Formula  Space group  Case  Method  Remark  ω_max(Γ) [cm-1]  experiment
LiO  P4₂/mnm  +1.6% strain applied along the [100] axis  PET-OMat-S (machine-learned potential)  without LO-TO splitting  842  unstrained LiO (P63/mmc): highest zone-centre phonon 788 cm⁻¹ (powder, Raman)